Computed values

At the DFT (PBEsol) level, tetragonal Sr2PbTiO6 [P4/mmm, tetragonal] (remark: doubtful) shows a directionally averaged hole effective mass (harmonic mean) of 0.527 m₀. Experimentally, HgTe (cubic, F-43m) has a Debye temperature of 143 K. At the PET-OMat-S (machine-learned potential) level, rocksalt mercury(II) telluride [Fm-3m, cubic] (started as rocksalt) shows a Debye temperature from elastic wave velocities of 154.1 K. At the DFT (PBEsol) level, Zr3CN2 [P-3m1] (+2% biaxial strain in the (0001) plane, other dimensions held) shows a mean nearest-neighbour distance of 2.312 Å, a minimum first-shell distance around Zr of 2.302 Å and a longest Zr–neighbour distance in the first coordination sphere of 2.365 Å. According to r²SCAN+rVV10, ScPbPBr2 [P-6m2] (at 4.5 GPa) has a unit-cell parameter a of 4.126 Å, a c lattice constant of 10.42 Å, a crystal density of 4.788 g cm⁻³, a mean nearest-neighbour distance of 2.766 Å, a minimum first-shell distance around P of 2.382 Å and a longest P–neighbour distance in the first coordination sphere of 2.382 Å. At the WC level, trigonal Bi2SbS3 [P-3m1, trigonal] (at 1.5 GPa) (remark: doubtful) shows a density of states at the Fermi energy of 0.501 states/eV per atom. According to LAK, tetragonal Cd3Ge2MgO6 [P4mm, tetragonal] (remark: doubtful) has a density of electronic states g(E) within roughly 0.4 eV on either side of the Fermi level of 0.058 states/eV per atom. As measured, CrTe1.5 (alloy, P-31c) has a saturation moment per atom of 0.72 μB (5 K, magnetisation isotherm). According to DFT (r2SCAN), rhombohedral Cr2Te3 (dichromium tritelluride) [R-3, rhombohedral] has a magnetic moment of 1.2 μ_B/atom. At the DFT (r2SCAN) level, stannite-type Cu2ZnGeTe4 (+3% uniaxial strain along [001]) shows a calculated band-gap energy of 0.0 eV. At the DFT (r2SCAN) level, monoclinic NaLi3Ni4O8 [C2/m, monoclinic] shows a maximum local spin moment of 1.620 Bohr magnetons. At the DFT (PBEsol) level, monoclinic AgCu5Sn2 [Pm, monoclinic] (+1% biaxial strain in the (100) plane) shows a density of electronic states g(E) within roughly 0.4 eV on either side of the Fermi level of 0.259 states/eV per atom, a strain energy per atom of 1.050 meV per atom and an average of the two in-plane principal stresses (tension taken as positive) of 1.374 GPa. At the DFT (r2SCAN) level, orthorhombic Sr2Cr2O5 [Pbam, orthorhombic] shows a maximum local spin moment of 2.820 Bohr magnetons. According to DFT (r2SCAN), orthorhombic BaPbZr2O6 [Cmmm, orthorhombic] has a directionally averaged hole effective mass (harmonic mean) of 0.557 m₀. At the optB88-vdW level, L10 TiGa [P4/mmm] shows a density of electronic states g(E) within roughly 0.2 eV on either side of the Fermi level of 0.706 states/eV per atom and a Fermi-surface average of vF of 4.248 10⁵ m/s. According to DFT (r2SCAN), FeNbAs2Cl2 [P-6m2] (spins ferromagnetic) (remark: doubtful: it includes the strain energy of another functional's geometry) has a ΔHf of -0.4 eV per atom. At the DFT (PBEsol) level, γ-tritin tetranitride (at 6 GPa) shows a conduction-band effective mass of 0.12 m₀. At the rev-vdW-DF2 level, a sheet of BO2N (-1% uniaxial strain in its plane, at right angles to a shortest lattice vector) shows a strain energy per atom of 0.727 meV per atom and a uniaxial stress (tension positive) of -1.429 N/m. At the PW91 level, tetragonal W2SeO9 [P4/mmm, tetragonal] (at 3 GPa) (remark: doubtful) shows a density of electronic states g(E) within roughly 0.4 eV on either side of the Fermi level of 0.294 states/eV per atom. In experiments on La2CoO4 (Cmce), the volume is 13.50 Å³/atom (diffraction). According to CHGNet 0.3.0 (machine-learned potential), tetragonal La2CoO4 [I4/mmm, tetragonal] has a volume per atom of 15 Å^3/atom. At the DFT (PBEsol) level, monoclinic InGa3As2Sb2 [Pm, monoclinic] (-3% biaxial strain in the (001) plane) shows a longest Sb–neighbour distance in the first coordination sphere of 2.772 Å and a strain perpendicular to the (001) plane of 2.054 %. According to DFT (PBEsol), monoclinic Ti2ZrMoS8 [C2/m, monoclinic] has a density of electronic states g(E) within roughly 0.4 eV on either side of the Fermi level of 0.403 states/eV per atom. According to DFT (r2SCAN), monoclinic SnGeSi4 [Cm, monoclinic] (+2.4% uniaxial strain along [100]) has a longest Si–neighbour distance in the first coordination sphere of 2.630 Å and an average lateral strain of -0.417 %. At the PET-MAD-S 1.6 (machine-learned potential) level, trigonal CSi3 [P3m1, trigonal] (remark: without LO-TO splitting) shows a top zone-centre optical mode of 775 cm⁻¹. At the DFT (PBEsol) level, cubic ordered Si0.125Ge0.875 [P-43m, cubic] shows a bulk elastic modulus of 72 GPa. At the DFT (PBE) level, AuCuO [Cmme] (remark: doubtful: the gap is so narrow that the bands may be inverted) shows a conduction-band effective mass of 0.50 m₀.